Crystal; Space group; Case; Functional; Result; experiment
trigonal SrCu₂GeS₄; P3₂21, #154; -; an optimally tuned hybrid (PBE-based, with a spin-orbit correction); min. direct gap minus Eg (optimally tuned hybrid DFT) 0.02 eV; -
monoclinic Hf₂Co₃Ni₄; C2/m, #12; -; DFT (r2SCAN); E_f -0.35 eV atom⁻¹; -
monoclinic PdPtSi₂; P2₁/m, #11; -; DFT (r2SCAN); E_f -0.61 eV atom⁻¹; -
hexagonal Na₆MgO₄; P6₃mc, #186; (10-10)-oriented surface; DFT (r2SCAN); adsorption energy of atomic hydrogen on a surface anion -0.14 eV; -
ZnSiF6; R-3; -; DFT (r2SCAN); incompressibility 39 GPa; -
Lu2O3; Ia-3; -; hybrid DFT (HSE06); calculated electronic band gap 5.36 eV; band gap = 5.8 eV (cubic)
orthorhombic Na₃Ca₂TaO₆; Fddd, #70; (103)-oriented surface; DFT (r2SCAN); specific surface energy 0.80 J/m²; -
WO3; P4/nmm; -; hybrid DFT (HSE06); "calculated smallest valence-to-conduction band separation at the same k-point 1.74 eV; calculated electronic band gap Eg with SOC included 1.70 eV"; WO3 (P21/c): smallest direct gap = 3.5 eV (direct optical gap, photoelectrochemical), band gap = 2.7 eV (indirect)
orthorhombic Ag₂S₃; Fdd2, #43; -; the study of doping limits (r²SCAN, against HSE06's band edges); p-type Fermi level limit above Ev -0.41 eV; -
zinc-blende AlP; F-43m, #216; silicon substitutional on phosphorus (Si_P); the study of a defect (r²SCAN, along one configuration coordinate); "Huang-Rhys factor of the defect 7.9; room-temperature linewidth of the acceptor emission band 0.36 eV"; -
CdZn3Se4; I-42m; -; DD-RSH-CAM with spin-orbit coupling; calculated electronic band gap 2.61 eV; CdZn3Se4 (alloy, F-43m): band gap = 2.46 eV (film, 15 K, photoluminescence)
monoclinic wolframite ScNbO₄; -; interstitial chlorine atom (Clᵢ); DFT (r2SCAN); "volume occupied by a single inserted Cl atom 9.8 Å³; total magnetic moment of the cell with one extra Cl atom relative to the pristine cell 1 Bohr magnetons"; -
monoclinic BiScO₃; -; (111)-oriented surface; DFT (r2SCAN); VBM depth below vacuum 5.51 eV; -
trigonal Ni₂Ga₂Si; P-3m1, #164; -; DFT (r2SCAN); E_f -0.40 eV atom⁻¹; -
Sc3Ga5; Pnma; -; r²SCAN+rVV10; magnetic moment 0.00 μ_B/atom; -
tetragonal Al₂BiSb; I-42d, #122; (102)-oriented surface; r²SCAN+rVV10; specific surface energy 0.67 J/m²; -
monoclinic NaBaBO₃; C2/m, #12; -; DFT (r2SCAN); E_f -2.74 eV atom⁻¹; -
Dy2MnSbO7; Imma; -; r²SCAN+U; average volume per atom 12.1 Å³ per atom; -
monoclinic BaAu₂Zn₃; C2/m, #12; -; DFT (r2SCAN); average volume per atom 21.8 Å³ per atom; -
HfZr; P-6m2; (11-20) surface; DFT-LDA; specific surface energy 2.01 J/m²; -
monoclinic AgZnGaSe₃; Cm, #8; (010)-oriented surface; the study of adsorption in HSE06+D4 (starting from r²SCAN's structures); CO adsorption energy (HSE06+D4) -0.42 eV; -
orthorhombic RhPdB; Fdd2, #43; -; RPBE; "hydrogen adsorption energy calculated with the RPBE functional -0.337 eV; CO adsorption energy (RPBE) -1.38 eV; energy of adsorption of H minus that of CO using the Hammer–Hansen–Nørskov revised PBE (RPBE) functional 1.04 eV"; -
monoclinic Ba₅SiO₄Br₆; C2/c, #15; (110)-oriented surface; band alignment in G0W0 (on r²SCAN's bands); "ionisation potential of the most stable crystal face from one-shot GW 7.76 eV; EA (G0W0, most stable surface) 0.75 eV"; -
tetragonal MnCo₅Ga₂; P4/mmm, #123; -; DFT (r2SCAN); "Wulff-averaged surface energy 2.17 J/m²; flatness of the Wulff polyhedron 1.01; elongation of the equilibrium crystal habit 1; Wulff shape sphericity Ψ 0.96; formation energy of a 5-nanometer particle 0.003 eV atom⁻¹"; -